We ran r2SCAN+rVV10 on the (101̄0) surface of Lu₃Zr₂Bi₃ (space group P6₃/mcm, no. 193) and found that its surface energy is 1.15 J/m2.

We ran r2SCAN on the (101) surface of Mg₃Zn₅Pt₄O₁₆ (space group P2/m, no. 10) and found that its surface energy is 1.35 J/m2.

When the (102) surface of TiMoN₂ (space group Pmm2, no. 25) is calculated with r2SCAN, the surface energy is 3.08 J/m2.

When Pt₂Te₃ (space group R3̄c, no. 167) is calculated with r2SCAN, the average volume per atom is 25.1 A^3/atom. Experiment gives Pt2Te3 (R-3m) a volume of 23.54 Å³/atom (diffraction).

We ran r2SCAN+rVV10 on the (202̄3) surface of AuHg₂ (space group P6₃/mmc, no. 194) (remark: perhaps lowered by a distortion) and found that its surface energy is 0.52 J/m2.

We ran r2SCAN on H in an interstitial position (Hᵢ) in TaW₂Mo₅Ge₄Si₁₂ (space group P4/mmm, no. 123) and found that its binding energy for single-H insertion is -1.12 eV, its relaxation volume of one H interstitial is 3.3 Å3 and its H-induced change in net cell magnetic moment (one atom added) is 0.00 μB.

We ran r2SCAN on BeGeN₂ (space group P2₁, no. 4) (temperature: 300, carriers: holes, doping: 18) and found that its longitudinal elastic modulus (AMSET input) is 420 GPa.

We ran r2SCAN on Y5Th2Ir6 (space group I4/mmm) (remark: the magnetic order is undecided) and found that its magnetization M is 0.00 μ_B/atom.

We ran r2SCAN on a neutral Zn vacancy (V_Zn) in MgZnSeS (space group P3m1, no. 156) (in the zinc-rich limit) and found that its formation enthalpy is 4.23 eV.

We ran a hybrid's calculation of manganese's light (HSE06 ΔSCF on r2SCAN+U's structure, scaled to measurement) on SrCa₂O₃ (space group P3̄m1, no. 164) and found that its E_em(Mn²⁺) is 2.16 eV.

When La2MgSiN4 (space group P21/m) is calculated with G0W0@r2SCAN, the theoretical fundamental band gap from G₀W₀ is 2.13 eV.

When a N substitutional on O (N_O) in alpha-SrSiO₃ is calculated with r2SCAN, against HSE06's band edges, the depth of the donor charge transition level from the CBM is 6.01 eV, the acceptor level position above E_v is 2.47 eV and the depth of the deepest N level is 2.47 eV.

When Cu₂S (space group P2₁, no. 4) is calculated with r2SCAN+rVV10, the modulus of rigidity is 29 GPa and the tensile modulus is 81 GPa.

When Cu₂FeS₃ (space group Pnma, no. 62) is calculated with r2SCAN, the maximum local magnetic moment is 3.32 μB, the net magnetization is 0.00 T, the absolute spin polarisation at the Fermi level is 0.00 % and the lowest energy among non-FM spin configurations, referenced to FM is -62 meV per magnetic atom.

We ran r2SCAN+rVV10 on Ag₂HgSnTe₂Se₂ (space group C2, no. 5) and found that its magnetization M is 0.00 μ_B/atom.

We ran r2SCAN on ScNiCu2 (space group Pmmn) and found that its mean formation energy of a set of vacancies is 1.27 eV.